With PBEsol, we obtain for LaTaO4 (lanthanum tantalum oxide) in No. 31 (using the LuTaO4 cell parameters) (remark: without LO-TO splitting) an ω_max(Γ) of 895 cm-1. In experiments on unstrained LaTaO4 (P21/c), the highest zone-centre phonon is 832 cm⁻¹ (polycrystal, 97.5% dense, infrared reflectivity fit).
Calculations on LaScN2 (lanthanum scandium nitride) in No. 123 (using the LaLuN2 cell parameters) with LDA (remark: doubtful: differences from other cells or methods may come from unequal k-meshes, smearings or other settings; without LO-TO splitting) yield an ω_max(Γ) of 455 cm-1.
With PBE, we obtain for GaC (gallium carbide) in No. 194 (using the NbC cell parameters) (remark: doubtful; without LO-TO splitting) an ω_max(Γ) of 571 cm-1.
With LDA, we obtain for YGaN2 (yttrium gallium nitride) in No. 156 (remark: without LO-TO splitting) an ω_max(Γ) of 647 cm-1.
With PBE, we obtain for the Au-In-Sn-Bi compound Au6In4SnBi in No. 12 (remark: without LO-TO splitting) an ω_max(Γ) of 138 cm-1.
Calculations on CsCl-type RuTi with PBE (remark: without LO-TO splitting) yield an ω_max(Γ) of 217 cm-1.
With PBE+D3(BJ), we obtain for CdI2-type Se2Sn (uniaxial strain ∥ [1-100]: +3%) (remark: without LO-TO splitting) an ω_max(Γ) of 233 cm-1.
Calculations on wurtzite AlAs (+3.6% biaxial strain parallel to (10-10)) with PBE (remark: without LO-TO splitting) yield an ω_max(Γ) of 335 cm-1. Experimentally, unstrained AlAs (zinc blende, F-43m) has a highest zone-centre phonon of 363 cm⁻¹ (Raman).
With PET-MAD-S 1.6+D3(BJ) (machine-learned potential), we obtain for YSc2GaN4 (yttrium scandium gallium nitride) in No. 10 (remark: without LO-TO splitting) an ω_max(Γ) of 677 cm-1.
Calculations on Hf2O8SiSn in No. 119 ((100)-plane biaxial strain: +4.5%, cell clamped out of plane) with PBEsol (remark: without LO-TO splitting) yield an ω_max(Γ) of 835 cm-1.
Calculations on LaH2F in P6/mmm (-1% uniaxial strain along [11-20]) with r2SCAN (remark: without LO-TO splitting) yield an ω_max(Γ) of 1154 cm-1.
Calculations on HgMn3S2Te2 in No. 156 with PET-OMat-S (machine-learned potential) (remark: without LO-TO splitting) yield an ω_max(Γ) of 290 cm-1.
Calculations on the In-Au-Pd-Bi compound InAuPdBi in No. 216 with PET-OMat-S (machine-learned potential) (remark: without LO-TO splitting) yield an ω_max(Γ) of 98 cm-1.
With PET-OMat-S (machine-learned potential), we obtain for MnFePt3Ni3 in Pmm2 (remark: without LO-TO splitting) an ω_max(Γ) of 249 cm-1.
Calculations on MgHgO2 in Pmn21 with SevenNet-0 (machine-learned potential) (remark: without LO-TO splitting) yield an ω_max(Γ) of 518 cm-1.
Calculations on wurtzite CdS with PBE (remark: without LO-TO splitting) yield an ω_max(Γ) of 281 cm-1. Experiment gives CdS (F-43m) a highest zone-centre phonon of 246 cm⁻¹ (film, 4.1 nm, 100 K, in situ resonant Raman).
Calculations on L10 CuNi ((100)-plane biaxial strain: +4.5%, cell clamped out of plane) with PBE (remark: without LO-TO splitting) yield an ω_max(Γ) of 216 cm-1.
Calculations on MoSeTe in No. 160 with PBE+D3(BJ) (remark: without LO-TO splitting) yield an ω_max(Γ) of 316 cm-1.
With r2SCAN, we obtain for the Ru-Al compound RuAl2 in No. 164 (remark: doubtful: differences from other cells or methods may come from unequal k-meshes, smearings or other settings; without LO-TO splitting) an ω_max(Γ) of 356 cm-1.
With PBEsol, we obtain for YAlO3 (yttrium aluminum oxide) in No. 167 (+1.12% shear deformation between [0001] and [1-100]) (remark: without LO-TO splitting) an ω_max(Γ) of 763 cm-1.
With PBEsol, we obtain for wurtzite BN (+2% biaxial strain parallel to (11-20)) (remark: without LO-TO splitting) an ω_max(Γ) of 1091 cm-1. Experiment gives unstrained BN (hexagonal, AA' stacking, P63/mmc) a highest zone-centre phonon of 1367 cm⁻¹ (infrared spectroscopy).
With LDA, we obtain for Si2GeSn in P-4m2 (remark: without LO-TO splitting) an ω_max(Γ) of 377 cm-1.
Calculations on K2TaNbS6 in Pmm2 with MACE-MPA-0 (machine-learned potential) (remark: without LO-TO splitting) yield an ω_max(Γ) of 444 cm-1.
Calculations on Pb2SnTiO6 in Pm with MACE-MPA-0 (machine-learned potential) (remark: without LO-TO splitting) yield an ω_max(Γ) of 678 cm-1.